Simulation summary

## InGaS<sub>2</sub> (R3m, no. 160), neutral In-on-Ga antisite (InGa), pure-element reservoirs, 28-atom supercell
PBE+D3(BJ) results
formation energy E<sub>f</sub>: 0.15 eV

## In<sub>2</sub>Ga<sub>3</sub>As<sub>5</sub> (R3m, no. 160)
SevenNet-l3i5 (machine-learned potential) results
atomic volume: 26.1 Å^3/atom

## hcp Mg
PBEsol results
density of states within about 0.4 eV of the Fermi energy: 0.388 states/eV per atom
Drude ħω_p (rms average over x, y and z): 7.731 eV
bare in-plane plasma frequency ω<sub>p</sub>,ab: 7.547 eV
intraband plasma frequency ω<sub>p</sub> (E ∥ c): 8.086 eV
orientationally averaged ρλ figure of merit: 9.484 10⁻¹⁶ Ω m²
ρ<sub>0λ</sub> within the basal plane: 9.799 10⁻¹⁶ Ω m²

## AuCu<sub>2</sub> (P-3m1, no. 164)
EAM (force field) results
atomic volume: 13.2 Å^3/atom

## Hf<sub>3</sub>Ge<sub>2</sub> (P4/mbm, no. 127)
r2SCAN results
unit-cell parameter a: 7.103 Å
unit cell dimension c: 3.696 Å
measured: a = 7.06, c = 3.72 Å (U3Si2 type)

## HfMoN<sub>2</sub>O<sub>2</sub>(110) (C2/m, no. 12), 11.2 Å thick film
r2SCAN results
remark: doubtful: the cells may differ in a second way, such as a distortion that only some of them made, so their differences needn't come from the stated change
calculated band-gap energy: 1.73 eV

## GeSi<sub>3</sub>(100) (Pmn2<sub>1</sub>, no. 31), H-capped slab of thickness 3.9 Å
LDA results
electron affinity: 2.85 eV

## CuSe (P4/nmm, no. 129), 2D sheet, layer count 1
PBE+D3(BJ) results
vacuum work function: 5.60 eV

## SnGeSi<sub>14</sub> (Amm2, no. 38)
PBE results
crystallographic density D<sub>x</sub>: 2.823 g/cm3
mean nearest-neighbour distance: 2.382 Å
unit-cell parameter a: 7.873 Å
unit cell dimension b: 7.866 Å
unit cell dimension c: 11.10 Å
mean bond length at the Ge site for 4-fold coordination: 2.443 Å

## hexagonal CsCdBr<sub>3</sub>, Sb substitutional on Cd (SbCd), on 1 of 6 sublattice sites
r2SCAN results
calculated largest E<sub>g</sub> near the Fermi energy: 2.832 eV
calculated electronic gap between occupied and empty levels: 0.000 eV
measured: undoped CsCdBr3 (P63/mmc): optical gap = 4.1 eV (experimental value quoted from earlier work)

## hexagonal Rb<sub>3</sub>Sb(0001), 16.7 Å thick film
PET-OMAD-S (machine-learned potential) results
E<sub>surf</sub>: 0.15 J m⁻²

## GeSe, Cl substitutional on Se (ClSe) in a sheet, -1% in-plane biaxial strain, 1 in 16 substituted
PBE results
remark: doubtful: the moment doesn't fit the electron count, so bands are partly filled on this k-mesh
calculated largest E<sub>g</sub> near the Fermi energy: 1.450 eV
calculated electronic gap between occupied and empty levels: 0.000 eV

## Mg2AsI (R3m), (11-20) surface, 11.0 Å film
PBEsol results
valence band maximum below the vacuum level: 4.96 eV

## Sn<sub>2</sub>BiNbO<sub>6</sub> (R3, no. 146), 2D sheet, layer count 1
r²SCAN+rVV10 results
effective mass of electrons: 8.33 mₑ

## TaNbB<sub>2</sub>(010) (Amm2, no. 38), 9.8 Å thick film
PBEsol results
vacuum work function: 4.15 eV

## Ga5AlP6 (Cm), Si substituting for Ga (site 3 of 3), 20% Si
PBEsol results
unit-cell parameter a: 6.654 Å
unit cell dimension b: 11.50 Å
unit cell dimension c: 6.574 Å
mean distance between the dopant and its 4 nearest neighbours: 2.276 Å
ΔV<sub>atom</sub>/V<sub>atom</sub>: -1.648 %

## SiSn (Imm2, no. 44), neutral Sn-site vacancy (VSn) (site 3 of 3), 30-atom simulation cell
r2SCAN results
average outward displacement of the defect's nearest neighbors: -0.386 Å
largest displacement of a host atom: 0.570 Å

## RuIn<sub>3</sub>(001) (P4<sub>2</sub>/mnm, no. 136), 3.7 Å thick film
PBE results
mean nearest-neighbour distance: 2.718 Å
distance between the top and bottom atomic planes of the slab: 3.867 Å
shortest nearest-neighbor distance: 2.363 Å

## Mg<sub>3</sub>STe<sub>2</sub>(11-20) (P-3m1, no. 164), 4.0 Å thick film
HSE06 results
calculated band-gap energy: 2.45 eV

## Mo<sub>2</sub>SeTe<sub>3</sub> (P2<sub>1</sub>/m, no. 11)
r²SCAN+D3(BJ) results
density of states within about 0.4 eV of the Fermi energy: 0.298 states/eV per atom

## FePb<sub>2</sub>TaO<sub>6</sub> (Fm-3m, no. 225)
PBE results
atomic volume: 13.2 Å^3/atom

## InGaO<sub>3</sub>(11-20) (R3c, no. 161), 7.9 Å thick film
PBEsol results
E<sub>surf</sub>: 1.27 J m⁻²

## BaSnF4 (barium tetrafluorostannate), neutral vacant Sn site (Vac_Sn) in a sheet, 24-atom supercell, referenced to the pure elements
PBE+D3 results
formation energy E<sub>f</sub>: 4.03 eV

## InGaAlP<sub>3</sub>(010) (Cm, no. 8), 8.0 Å thick film
PBE0@PBE results
calculated band-gap energy: 2.83 eV

## SbVS<sub>4</sub> (P2/m, no. 10)
PBE+D3(BJ) results
remark: doubtful
unit-cell parameter a: 5.442 Å
unit cell dimension b: 3.447 Å
unit cell dimension c: 6.305 Å
crystallographic density D<sub>x</sub>: 4.227 g/cm3
mean nearest-neighbour distance: 2.398 Å
conventional unit cell angle β: 92.12 deg

## CsPbI2Cl (P4/mmm)
PBE results
atomic volume: 47.3 Å^3/atom

## In4P3As (R3m), Sn substituting for In (site 3 of 4), 1 in 16
PBEsol results
substitution energy: 0.87 eV

## Sn<sub>2</sub>ZrTiO<sub>6</sub> (R3m, no. 160)
PBEsol results
ΔH<sub>f</sub>: -2.46 eV atom⁻¹

## 2H-SiC(10-10), H-capped slab of thickness 10.7 Å
rev-vdW-DF2 results
valence band maximum below the vacuum level: 5.13 eV

## In<sub>2</sub>Al<sub>2</sub>PAs<sub>3</sub>(010) (Cm, no. 8), 10.2 Å thick film
PBEsol+D3 results
remark: doubtful: it includes the strain energy of another functional's geometry
E<sub>surf</sub>: 0.83 J m⁻²

## AlP (Imm2, no. 44), neutral P-on-Al antisite (PAl), 32-atom supercell at +0.8% equibiaxial strain parallel to (110), Al-rich growth conditions
PBE+D3 results
remark: doubtful: it includes the strain energy of another functional's geometry
formation energy E<sub>f</sub>: 4.13 eV

## GaAlTe2, sheet
PBE results
calculated band-gap energy: 1.80 eV